compound & space group & case & measured & theory & mean atomic volume [Å3/atom] \\
\hline
WMoO$_{6}$ & #31 & (010) plane strained biaxially by -1% & - & rev-vdW-DF2 & 13 \\
CO2 & P3221 & at 10 GPa & CO2 (Pa-3) at ambient pressure: volume 14.82 Å³/atom (150 K, diffraction) & DFT-PBE & 7 \\